Calculated properties

PET-OMat-S (machine-learned potential) predicts that Cd2HgZnSe4 (cadmium mercury zinc selenide) [No. 8] has a shear modulus (VRH average) of 17.28 GPa, an E_VRH of 46.03 GPa, a ν (Hill average) of 0.332, a polycrystalline longitudinal elastic wave velocity v_l of 3.416 km s⁻¹, a transverse sound velocity v_t of the polycrystalline aggregate of 1.713 km s⁻¹ and a Debye temperature Θ_D from the average sound velocity of 187.4 K.
Experimentally, unstrained SrHfO3 (cubic perovskite, Pm-3m) has a band gap of 6.1 eV. LAK gives SrHfO3 (strontium hafnium oxide) [No. 140] (on the lattice of SrRuO3) a theoretical band-gap energy of 5.27 eV.
mBJ predicts that orthorhombic MgSiN2 [Pna21] (+1.6% biaxial strain in the (001) plane, other dimensions held) has an average electron effective mass of 0.37 mₑ.
CHGNet 0.3.0+D3(BJ) (machine-learned potential) predicts that ZrS2 (zirconium sulfide) [No. 164] has an average volume per atom of 22.8 A^3/atom.
DFT (PBEsol) predicts that TiTa3O8 (titanium tantalum oxide) [No. 10] has a density ρ of 8.748 g/cm^3, an average nearest-neighbor distance of 1.993 Å, a lattice parameter a of 4.833 Å, a lattice parameter b of 2.919 Å, a lattice parameter c of 9.671 Å and a conventional unit cell angle β of 90.58 °.
PET-OMAD-S (machine-learned potential) predicts that ZnSiN2 [No. 160] (+0.8% biaxial strain in the (0001) plane) has a min. optical phonon freq. at Γ (imag. as negative) of 177.2 cm^-1.
rev-vdW-DF2 predicts that TaMoSe4 (tantalum molybdenum selenide) [No. 10] (at 0.5 GPa) has a N(E) within ~0.2 eV of E_F of 0.535 states/eV per atom.
DFT (PBEsol) gives In2Ga3AlAs6 [Cm] a minimum first-shell coordination distance d_min of In of 2.577 Å and a longest In–neighbour distance in the first coordination sphere of 2.621 Å.
MACE-MPA-0 (machine-learned potential) predicts that Hf3Sb2S3 [No. 189] has a min. optical phonon freq. at Γ (imag. as negative) of 76.73 cm^-1.
DFT (PBE) gives L11 NiCu [R-3m] (remark: doubtful) a N(E) within ~0.2 eV of E_F of 0.804 states/eV per atom.
As measured, BaZrO3 (Pm-3m) has a band gap of 5.3 eV (cubic perovskite). hybrid DFT (HSE06) gives cubic BaZrO3 [No. 221] a theoretical band-gap energy of 4.61 eV.
DFT (PBE) predicts that Na2TaNbO6 (sodium tantalum niobium oxide) [No. 148] (-3% uniaxial strain along [0001]) has an average volume per atom of 12.0 A^3/atom.
DFT (PBE) predicts that Ta2NbN3 (tantalum niobium nitride) [No. 187] has a N(E) within ~0.4 eV of E_F of 0.082 states/eV per atom.
DFT (PBE) predicts that ScVAs2 [R-3m] has a N(E) within ~0.2 eV of E_F of 0.952 states/eV per atom, a mean Fermi speed of 2.044 10⁵ m/s, a spin polarization near the Fermi level of 75.21 % and a max. atomic spin moment m_s of 1.544 μ_B.
Experiment gives GaTe (C2/m) a volume of 29.94 Å³/atom (diffraction). PBE+D3 gives hexagonal GaTe [No. 194] an average volume per atom of 31.1 A^3/atom.
DFT-LDA predicts that Ba2ZrSnO6 [P4/mmm] has an average volume per atom of 14.1 A^3/atom.